First-principles data

potassium lanthanum gold oxide KLaAu4O8 (I-4, No. 82), +2% (001) biaxial strain / HSE06@PBE / theoretical band gap: 3.26 eV
Ni-Cu compound Ni3Cu (Pmmm, No. 47) / WC / theoretical band gap: 0.00 eV
GeS, isolated sheet, +1.6% in-plane uniaxial strain perpendicular to the shortest lattice vector, other dimensions fixed / HSE06@PBE / theoretical band gap: 1.96 eV
yttrium gallium aluminum arsenide YGa2AlAs4 (Pm, No. 6) / HSE06@PBE / theoretical band gap: 1.19 eV
tungsten titanium oxide WTi3O8 (Cmmm, No. 65) / HSEsol / theoretical band gap: 0.00 eV
yttrium gallium aluminum nitride Y2GaAlN4 (P2/m, No. 10), in the unit cell of Y2ScAlN4 / PBE0 / theoretical band gap: 2.97 eV
ordered Cd0.5Mg0.5 (P-6m2, No. 187), in the unit cell of CdZn / LDA / theoretical band gap: 0.00 eV
platinum bismuth antimonide Pt4Bi7Sb (R3, No. 146), +5.4% shear, axes [1-100] and [11-20] / r²SCAN / theoretical band gap: 0.00 eV
calcium chloride CaCl2 (R-3m, No. 166), in the unit cell of CdCl2 / r2SCAN+D3(BJ)-ATM / theoretical band gap: 5.54 eV [experimental value: unstrained CaCl2 (Pnnm): band gap 10.5 eV (single crystal, XPS and quantum yield)]
WMo (R-3m), at 12 GPa / TPSS / theoretical band gap: 0.00 eV
K2NiF4-type SnSr2O4 (I4/mmm, No. 139), +1.2% (100) biaxial strain / GGA-PBE / theoretical band gap: 2.76 eV [experimental value: unstrained SnSr2O4 (Cmce): optical gap 4.6 eV (roughly, at an unstated temperature, by optical absorption)]
InGa2P3 (P3m1), +1.5% biaxial strain in the (0001) plane / GGA-PBEsol / theoretical band gap: 0.85 eV
niobium nitride Nb4N5 (I4/m, No. 87), -4.5% (100) biaxial strain / LDA / theoretical band gap: 0.00 eV
Mg2Zn2S3Se (P3m1) / r²SCAN / theoretical band gap: 2.45 eV
tin sulfide SnS2 (Fd-3m, No. 227), under uniaxial strain of +1.6% in the [111] direction, other dimensions fixed / GGA-PBEsol / theoretical band gap: 1.05 eV [experimental value: unstrained SnS2 (2H, P-3m1): band gap 2.2 eV (indirect)]
β-Ag2Te (P21/c), +1.6% biaxial strain in the (010) plane / SCAN / theoretical band gap: 0.00 eV [experimental value: unstrained Ag2Te (P21/c): band gap 0.06 eV]
eta-InCu2 (P63/mmc, No. 194), at 5 GPa / GGA-PBEsol / theoretical band gap: 0.00 eV
paraelectric NbLiO3, -0.5% (0001) biaxial strain / MS2 / theoretical band gap: 2.66 eV [experimental value: unstrained NbLiO3 (trigonal, R3c): band gap 4.2 eV (single crystal)]
titanium cobalt nickel silicide TiCoNiSi6 (P3m1, No. 156), under uniaxial strain of +2% in the [1-100] direction, other dimensions fixed / AM05 / theoretical band gap: 0.00 eV
CaLaPd4Ge4 (C2/m), +1.5% uniaxial strain along [010] / GGA-PBE / theoretical band gap: 0.00 eV
sodium bismuth zirconium oxide NaBiZr2O6 (R3, No. 146), +2% (10-10) biaxial strain / r2SCAN+D3(BJ)-ATM / theoretical band gap: 3.88 eV
SnSi2Ge3 (Imm2, No. 44) / HSE / theoretical band gap: 0.83 eV
Y2Se2HI (Pmm2, No. 25) / HSE06@PBE / theoretical band gap: 1.12 eV
nickel ruthenium silicide NiRu3Si8 (Pm-3m, No. 221), in the unit cell of Co3NiSi8 / BLYP / theoretical band gap: 0.00 eV
Al2GaB3N6 (P3m1, No. 156) / r2SCAN+rVV10 / theoretical band gap: 0.00 eV
Heusler InCo2Fe, at 6 GPa / r²SCAN / theoretical band gap: 0.00 eV
1T-PtS2 (P-3m1, No. 164), in the unit cell of PtSe2 / HSE / theoretical band gap: 0.66 eV [experimental value: unstrained PtS2 (P-3m1): band gap 0.95 eV]
Cs2SnGeI6 (P4/m), -3% uniaxial strain along [100] / GGA-PBE / theoretical band gap: 0.17 eV [experimental value: Cs2SnGeI6 (alloy, R3m): band gap 1.5 eV (film, optical absorption)]
sodium niobium oxide NaNbO3 (Pnma, No. 62) / GLLB-SC / theoretical band gap: 4.28 eV [experimental value: NaNbO3 (Pbcm): band gap 3.4 eV (photoconductivity)]
lanthanum lutetium aluminum oxide La2LuAl3O9 (Cmmm, No. 65), at 7.5 GPa / HSE06@PBE / theoretical band gap: 5.05 eV
indium copper scandium oxide InCuSc2O4 (P-6m2, No. 187) / LDA / theoretical band gap: 0.00 eV
rammelsbergite (NiAs2), +2.4% (001) biaxial strain / GGA-PBEsol / theoretical band gap: 0.00 eV [experimental value: unstrained NiAs2 (β, rammelsbergite, marcasite type, Pnnm): band gap 0.05 eV (ceramic, approximate thermal gap from 400-500 K data, sintered sample, resistivity versus temperature)]